First-principles data

derived from a search for surface states (r2SCAN) predicts that Sc2Ti2O7 (C2/m) (remark: may differ on a face or cut of like energy) has a surface-to-bulk band gap ratio (semilocal DFT) of 95 %.

RPBE predicts that the (01-12) face of Sc3AsTe2 (R-3m, rhombohedral) (remark: on (01−12), next to Sc) has an activation barrier Ea for dissociating gaseous H2 on the surface, calculated with the RPBE functional of 0.62 eV, an ETS for H2 dissociation in RPBE of 0.62 eV and a dissociative chemisorption energy of H2 with fragments on neighbouring sites at the RPBE level of 0.21 eV.

HSE06 gives Ti3MgLa2Ca2O12 (P1, triclinic) a calculated lowest direct bandgap of 3.81 eV.

r2SCAN+rVV10 gives Au2ZnF8 (P21/c, monoclinic) a V/N of 13 Å³/atom. As measured, it has a volume of 14.07 Å³/atom (diffraction).

r2SCAN predicts that the (1-10) face of Ga16Ag15LiSe24S8 (P1, triclinic) has a surface energy per unit area of 0.4 J/m².

PBEsol gives the (111) surface of MgPt3 (Pm-3m) an electron work function of 4.9 eV.

r2SCAN+rVV10 predicts that CdAgTlTe3 (Cm, monoclinic) has a bulk modulus B of 41 GPa.

r2SCAN+rVV10 predicts that the (20-1) face of Pb2Li2S3 (C2/m, monoclinic) has a valence band maximum below the vacuum level of 4.2 eV.